Calculated properties

We ran rSCAN on Mn2PtPd5 (P4/mmm, tetragonal) and found that its computed bandgap is 0.00 eV.
When zirconium silicon telluride (ZrSiTe) (P4/nmm, tetragonal) (using the ZrSiSe cell parameters) is calculated with revPBE, the computed bandgap is 0.00 eV.
When ZrN (Fm-3m) (on the lattice of TiN) is calculated with DFT (PBEsol) (remark: without LO-TO splitting), the top zone-centre optical mode is 742 cm⁻¹.
We ran DFT (PBE) on In3Al2P5 (R3m) (+2.4% biaxial strain in the (0001) plane, other dimensions held) and found that its computed E_g^dir is 0.962 eV. Measurements on In3Al2P5 (alloy, P63mc) find a band gap of 2.23 eV (nanostructure, 300 K, photoluminescence).
We ran MACE-MPA-0 (machine-learned potential) on Hg5Se4Te (I-4m2, tetragonal) (+2% [001] uniaxial strain, lateral dimensions fixed) and found that its ΔE vs. the undeformed cell is 1.863 meV atom⁻¹ and its applied uniaxial stress (σ > 0 for tension) is 0.929 GPa.
When CaLaSn2O6 (R32, rhombohedral) is calculated with MACE-MPA-0 (machine-learned potential), the formation energy per atom is -2.42 eV atom⁻¹.
When PbSc2B2O7 (R32, rhombohedral) is calculated with DFT (PBEsol), the computed E_g^dir is 4.282 eV.
When a nanosheet of Re2S3Se is calculated with DFT-LDA (remark: doubtful), the work function Φ is 4.56 eV.
We ran PET-OMat-S (machine-learned potential) on ScIn2AlO6 (R3, rhombohedral) (pressure: 15 GPa) and found that its cell volume per atom is 10.8 A^3/atom.
When Al3PAs2 (Imm2, orthorhombic) is calculated with PBE0@PBE, the computed bandgap is 2.73 eV.
When WC-type niobium mononitride (P-6m2, hexagonal) (biaxially strained by -0.8% in the (0001) plane) is calculated with r2SCAN meta-GGA, the density of states within about 0.2 eV of the Fermi energy is 0.081 states/eV per atom, the ΔE vs. the undeformed cell is 3.422 meV atom⁻¹ and the avg. in-plane stress (+ = tension) is -6.348 GPa.
We ran DFT (PBE) on RuNi2Cu2 (C2/m, monoclinic) and found that its density of states within about 0.2 eV of the Fermi energy is 1.032 states/eV per atom, its spin polarization near the Fermi level is -24.60 % and its maximum site-projected spin moment is 1.053 μB.
We ran DFT (PBEsol) on a nanosheet of V3SSe2Te3 (using the Pt3SSe2Te3 cell parameters) (remark: doubtful) and found that its density of states within about 0.2 eV of the Fermi energy is 1.030 states/eV per atom.
We ran PET-MAD-S 1.6 (machine-learned potential) on Li4BaN2 (I4_1/amd, tetragonal) and found that its formation energy per atom is -0.52 eV atom⁻¹.
When R-phase BFO (pressure: 10 GPa) is calculated with DFT (PBE), the cell volume per atom is 11.7 A^3/atom. As measured, BiFeO3 (R3c) at ambient pressure has a volume of 12.40 Å³/atom (10 K, diffraction).
When PbSnO3 (Pm-3m) (on the lattice of PbTiO3) is calculated with GW (G₀W₀@PBE), the computed bandgap is 3.98 eV. In the lab, unstrained PbSnO3 (Fd-3m) shows a band gap of 2.8 eV (powder, UV-vis diffuse reflectance).
When Be2YN2Cl (P-6m2, hexagonal) (using the Be2ScN2Cl cell parameters) is calculated with HSE06 hybrid DFT, the computed E_g^dir is 2.407 eV.
We ran HSE06 hybrid DFT on ScNbO4 (P-4m2) (on the lattice of YNbO4) and found that its computed E_g^dir is 3.337 eV. As measured, unstrained ScNbO4 (monoclinic wolframite-type, P2/c) has a band gap of 4.8 eV (powder, UV-vis diffuse reflectance).
When W3Mo2Si10 (Fmmm, orthorhombic) (+1.5% uniaxial strain parallel to [100]) is calculated with PET-MAD-S 1.6 (machine-learned potential), the cell volume per atom is 13.5 A^3/atom.
We ran DFT (PBE) on Mn2Al2PbGe (P4mm, tetragonal) and found that its density of states within about 0.2 eV of the Fermi energy is 0.598 states/eV per atom, its spin polarization near the Fermi level is -64.65 % and its maximum site-projected spin moment is 1.715 μB.
When In2AlP2As (Cm) (+1% uniaxial strain along [010]) is calculated with DFT (PBEsol), the lowest zone-center optical phonon frequency (negative if imaginary) is 59.74 cm⁻¹.
When zirconium germanate (ZrGeO4) (R-3m, rhombohedral) is calculated with r2SCAN meta-GGA, the electron band mass is 0.73 m0.
We ran r2SCAN meta-GGA on Pb2TiHfO6 (P4/mmm, tetragonal) (pressure: 4 GPa) and found that its change in cell volume is -2.031 %.
We ran SevenNet-0 (machine-learned potential) on Lu2YN3 (Immm) (remark: without LO-TO splitting) and found that its top zone-centre optical mode is 481 cm⁻¹.
When rutile SnO2 (P42/mnm) (started as Imma) is calculated with rigid-ion Morse (force field), the G_VRH is 116.7 GPa, the aggregate Young's modulus Y (VRH) is 296.1 GPa, the c11 is 302.2 GPa, the c12 is 188.1 GPa, the c13 is 131.4 GPa and the c33 is 421.6 GPa. When it is measured, the shear modulus is 101.8 GPa (cassiterite (rutile structure), 298 K, isotropic average), the Young's modulus is 262 GPa (single crystal, Voigt-Reuss-Hill average of ultrasonic elastic constants), the C11 is 262 GPa (single crystal, ultrasonic pulse superposition), the C12 is 177.2 GPa (cassiterite (rutile structure), 298 K), the C13 is 155.5 GPa (cassiterite (rutile structure), 298 K) and the C33 is 449.6 GPa (cassiterite (rutile structure), 298 K).
When Sr2ZrRuO6 (C2/m) is calculated with DFT (PBE), the length of lattice vector a is 9.898 Å, the unit cell dimension b is 5.718 Å, the c-axis length is 5.759 Å, the crystallographic density D_x is 5.792 g cm⁻³, the mean distance to the closest neighbouring atom is 2.125 Å and the β (conventional cell) is 125.4 deg.
We ran r2SCAN+D3(BJ) on β-indium monoselenide and found that its computed bandgap is 0.78 eV. Experimentally, it has a band gap of 1.34 eV (12 K, photoluminescence).
When ScCu2InO4 (C2/m, monoclinic) (-2.25% biaxial (001) strain at constant perpendicular cell length) is calculated with DFT (PBEsol), the mean distance to the closest neighbouring atom is 1.864 Å, the minimum distance from O to its nearest neighbors is 1.780 Å and the longest O–X distance (X = first-shell neighbor) is 1.787 Å.
We ran SevenNet-l3i5 (machine-learned potential) on Au3Bi2PS6 (P-3m1, trigonal) and found that its cell volume per atom is 20.5 A^3/atom.
When selenium (Se) (R-3, rhombohedral) is calculated with PET-MAD-S 1.6 (machine-learned potential) (remark: doubtful: it includes the strain energy of another functional's geometry), the relative total energy (P3221 phase taken as zero) is 17.18 meV atom⁻¹.
We ran PBE+D3(BJ) on AlVAs2I2 (Cm, monoclinic) (-3% uniaxial strain parallel to [010]) and found that its cell volume per atom is 25.3 A^3/atom.
We ran DFT (PBE) on MgCuSn (F-43m, cubic) (remark: without LO-TO splitting) and found that its top zone-centre optical mode is 216 cm⁻¹.